DFT results

formula	space group	system	method	remark	result	measured
cubic antiperovskite Ca3NP	-	-	MACE-MPA-0 (machine-learned potential)	-	volume 21 Å³/atom	volume = 21.16 Å³/atom (diffraction)
NbWS2Te2	-	sheet	DFT-PBE	-	workfunction 5.6 eV	-
MnVBi2	P-3m1	(11-20) surface, 6.3 Å film	DFT-PBE	-	calculated energy band gap 0.0 eV	-
CsCl-type RuZr	-	Pd_Ru, sublattice concentration 1/16	DFT-PBE	-	density of electronic states g(E) within roughly 0.4 eV on either side of the Fermi level 0.429 states/eV per atom	-
ordered InSe0.5S0.5 (100)	Pmn2_1, No. 31	thickness t = 8.2 Å	HSE06@PBE	-	ionization potential 6.3 eV	-
In	R-3m	(10-11) surface, 11.5 Å film	RPBE	doubtful: it includes the strain energy of another functional's geometry	surface energy γ 0.2 J/m²	In (I4/mmm): mean surface energy = 0.6 J/m²
ordered Hf0.6Zr0.4S2	C2/m, No. 12	-	HSE06@PBE	-	calculated direct gap Eg,dir 2.017 eV	-
2H-SnS2	P-3m1	sheet, 1 layer	DFT (LDA)	-	calculated energy band gap 1.4 eV	SnS2 (P-3m1): band gap = 2.27 eV (monolayer)
Zr2CaSrO6	I-42m, No. 121	-	DFT (LDA)	-	calculated energy band gap 3.7 eV	-
Ga4Te2SeS	P3m1, No. 156	neutral Ga_i, 32-atom supercell, referenced to the pure elements	PBEsol+D3	doubtful	formation energy 1.1 eV	-
HfIrSi2	Pmn21	(100) surface, 12.1 Å film	DFT-PBE	-	density of electronic states g(E) within roughly 0.2 eV on either side of the Fermi level 0.428 states/eV per atom	-
Zn2SSe	R3m	(11-20) surface, 3.9 Å film	DFT-PBEsol	-	surface energy γ 0.4 J/m²	-
Ti2CN	P4/mmm	(110) surface, 6.4 Å film	DFT-r2SCAN	doubtful: it includes the strain energy of another functional's geometry	surface energy γ 1.6 J/m²	-
rock salt AlAs (001)	-	thickness t = 13.3 Å	DFT-PBE	-	average nearest-neighbor distance ⟨dNN⟩ 2.597 Å; geometric slab thickness excluding atomic radii 10.87 Å; shortest interatomic distance d_min 2.552 Å	-
Sr2PbO4-type SnCd2O4	-	Cu_Cd, sublattice concentration 1/8	DFT-PBEsol	-	net spin magnetisation per cell 0.939 μ_B; highest spin moment of any atom 0.518 μ_B	-
Al3GaAs2SbP	Pm, No. 6	-	MS2	doubtful: it includes the strain energy of another functional's geometry	mixing energy relative to GaAl3As2Sb2 and GaAl3As2P2 in the Pm structure 11.60 meV atom⁻¹	-
2H epsilon-GaSe	-	two-dimensional crystal, 4-layer	HSE06@PBE	-	electron affinity (EA) 3.7 eV	GaSe (phase not stated): electron affinity = 3.35 eV
t-ZrO2	-	Ta_Zr, dopant: Ta, 25%	LAK	-	net spin magnetisation per cell 1 μ_B; highest spin moment of any atom 0.713 μ_B	-
rorisite (CaFCl)	-	neutral Cl_i, 48-atom supercell	DFT-PBE	-	greatest distance moved by any host atom 0.600 Å	-
CsCl-type CuSc	-	-	DFT-r2SCAN	-	volume 17 Å³/atom	volume = 17.26 Å³/atom (diffraction)
ordered Hf0.5Zr0.5C	R-3m, No. 166	neutral O_i, 28-atom supercell, referenced to the pure elements	MACE-MPA-0 (machine-learned potential)	-	formation energy 0.2 eV	-
HfZrAl6	I4mm	-	DFT-PBEsol	-	cell parameter a 3.977 Å; unit cell dimension c 17.12 Å; density 5.294 g/cm³; average nearest-neighbor distance ⟨dNN⟩ 2.813 Å; shortest interatomic distance d_min 2.812 Å	-
Cd3ZnSe4	P3m1	(11-20) surface, 8.4 Å film	PET-MAD-S 1.6 (machine-learned potential)	-	surface energy γ 0.3 J/m²	-
zinc blende GaN (110)	F-43m, No. 216	thickness t = 9.5 Å	HSE06@PBE	-	calculated energy band gap 2.8 eV	bulk GaN (zincblende, F-43m): band gap = 3.24 eV (300 K, direct)